Simulation summary

When CoO₆Sr₂Ta (space group P6̄2c, #190) is calculated with DFT-HSE06, the calculated minimum direct energy gap is 4.39 eV and the calculated SOC-corrected band gap is 4.31 eV.
When SrPdTe (space group P213) is calculated with DFT-HSE06, the calculated minimum direct energy gap is 1.03 eV.
When Cd₄MgO₅ (space group I4̄, #82) is calculated with DFT-HSE06, the calculated minimum direct energy gap is 1.63 eV, the calculated SOC-corrected band gap is 1.62 eV, the density ρ is 6.02 g cm⁻³ and the signed distance to the hull of all other phases (positive above) is 50 meV per atom.
We ran r2SCAN+U on CrMoO₄ (space group C2/m, #12) and found that its calculated minimum direct energy gap is 1.40 eV.
When As₂Be₂Ca (space group P3̄m1, #164) is calculated with DFT-HSE06, the calculated minimum direct energy gap is 2.10 eV and the calculated SOC-corrected band gap is 1.14 eV.
When orthorhombic LaYO3 (space group Pnma) is calculated with DFT-HSE06, the calculated minimum direct energy gap is 6.33 eV and the calculated SOC-corrected band gap is 6.31 eV.
When Bi2Ge3O9 (space group P63/m) is calculated with r2SCANh, the calculated minimum direct energy gap is 4.56 eV, the density ρ is 6.19 g cm⁻³ and the signed distance to the hull of all other phases (positive above) is 20 meV per atom.
As measured, CdLi2S4Sn (orthorhombic, Pmn21) has a band gap of 3.26 eV. We ran DFT-HSE06 on CdLi₂S₄Sn (space group C2, #5) and found that its calculated minimum direct energy gap is 2.89 eV and its calculated SOC-corrected band gap is 2.88 eV.
We ran DFT-HSE06 on K₆LiNaSi₈ (space group P2₁3, #198) and found that its calculated minimum direct energy gap is 2.22 eV, its density ρ is 1.67 g cm⁻³ and its signed distance to the hull of all other phases (positive above) is 5 meV per atom.
We ran DFT-HSE06 on Bi(TeO3)I (space group Pnma) and found that its calculated minimum direct energy gap is 3.45 eV.
When Mg₂O₆SbSc (space group R3̄, #148) is calculated with DFT-HSE06, the calculated minimum direct energy gap is 5.85 eV and the calculated SOC-corrected band gap is 5.75 eV.
When ScAlO3 perovskite (space group Pnma) is calculated with SCAN, the calculated minimum direct energy gap is 5.38 eV.
We ran DFT-HSE06 on BeCaO₂ (space group I4̄2d, #122) and found that its calculated minimum direct energy gap is 6.74 eV.
We ran HSE06+D3 on As₂ClFGe₂S₆ (space group P3, #143) and found that its calculated minimum direct energy gap is 3.37 eV, its calculated SOC-corrected band gap is 3.31 eV, its density ρ is 3.09 g cm⁻³ and its signed distance to the hull of all other phases (positive above) is 41 meV per atom.
We ran DFT-HSE06 on AsNbO₅ (space group P4/n, #85) and found that its calculated minimum direct energy gap is 4.97 eV and its calculated SOC-corrected band gap is 4.74 eV.
When Bi₂Co₂ScV (space group I4̄2d, #122) is calculated with DFT-HSE06, the calculated minimum direct energy gap is 1.24 eV.
In the lab, CaTe (Fm-3m) shows an optical gap of 4.1 eV. When CaTe (space group F4̄3m, #216) is calculated with DFT-HSE06, the calculated minimum direct energy gap is 3.91 eV and the calculated SOC-corrected band gap is 3.66 eV.
We ran DFT-HSE06 on F₂S₃Th₂ (space group Ia3̄d, #230) and found that its calculated minimum direct energy gap is 2.80 eV.
We ran DFT-HSE06 on AgNdO₆Ti₂ (space group Pmc2₁, #26) (remark: 4f levels left out) and found that its calculated minimum direct energy gap is 3.80 eV and its calculated SOC-corrected band gap is 3.70 eV.
When CaCsSb (space group P4/nmm, #129) is calculated with HSE06+D3, the calculated minimum direct energy gap is 2.59 eV, the calculated SOC-corrected band gap is 2.29 eV, the density ρ is 4.04 g cm⁻³ and the signed distance to the hull of all other phases (positive above) is -69 meV per atom.
We ran DFT-HSE06 on Ac₆I₁₀Pd (space group P1̄, #2) and found that its calculated minimum direct energy gap is 0.42 eV.
We ran DFT-HSE06 on O₃SnTi (space group R3m, #160) and found that its calculated minimum direct energy gap is 2.82 eV.
Measurements on In2Se3 (phase not stated) find a smallest direct gap of 1.42 eV (direct). We ran DFT-HSE06 on In₂Se₃ (space group P3̄m1, #164) and found that its calculated minimum direct energy gap is 1.16 eV.
We ran DFT-r2SCAN on AlCr₄CuTe₈ (space group F4̄3m, #216) and found that its calculated minimum direct energy gap is 0.56 eV.
We ran DFT-HSE06 on GaO₃Tl (space group C2/m, #12) and found that its calculated minimum direct energy gap is 1.84 eV, its calculated SOC-corrected band gap is 1.77 eV, its density ρ is 8.06 g cm⁻³ and its signed distance to the hull of all other phases (positive above) is 28 meV per atom.
We ran DFT-HSE06 on CaO₃Sn (space group R3̄, #148) and found that its calculated minimum direct energy gap is 5.06 eV.
We ran DFT-r2SCAN on Mo₃Nb₂O₁₄ (space group Pm, #6) and found that its calculated minimum direct energy gap is 2.03 eV.
When AsKNa₂ (space group Fm3̄m, #225) is calculated with DFT-HSE06, the calculated minimum direct energy gap is 1.19 eV, the calculated SOC-corrected band gap is 1.10 eV, the density ρ is 2.66 g cm⁻³ and the signed distance to the hull of all other phases (positive above) is 27 meV per atom.
We ran DFT-HSE06 on Ba₂Cd₃Mo₃O₁₈Sr₄ (space group P3̄, #147) and found that its calculated minimum direct energy gap is 3.82 eV.
When HgMoO₄ (space group C2/c, #15) is calculated with DFT-HSE06, the calculated minimum direct energy gap is 3.84 eV and the calculated SOC-corrected band gap is 3.53 eV.
When La2Te2O7 (space group Fd-3m) is calculated with DFT-HSE06, the calculated minimum direct energy gap is 2.80 eV and the calculated SOC-corrected band gap is 2.33 eV.
We ran DFT-r2SCAN on B₃N₃TeZn (space group P3̄, #147) and found that its calculated minimum direct energy gap is 1.26 eV.